When ScGa3N4 (P-43m) is calculated with CHGNet 0.3.0+D3(BJ) (machine-learned potential), the volume is 12.2 Å^3/atom.
We ran r2SCAN meta-GGA on AgFe$_{2}$SbTe$_{4}$ (Aem2, orthorhombic) (ε$_{biax}$ = +1.2% in the (001) plane) (remark: doubtful: it relaxed to a cell whose proportions differ from the given one's by over 8%) and found that its volume is 31.8 Å^3/atom.
We ran rev-vdW-DF2 on ZrSeTe (C2/m, monoclinic) (ε_[010] = -0.8%, uniaxial) and found that its volume is 27.6 Å^3/atom.
We ran DFT (PBEsol) on A15 Nb$_{3}$In (ε$_{biax}$ = +1% in the (001) plane) and found that its volume is 18.3 Å^3/atom. In experiments on unstrained Nb3In (Pm-3n), the volume is 18.64 Å³/atom (diffraction).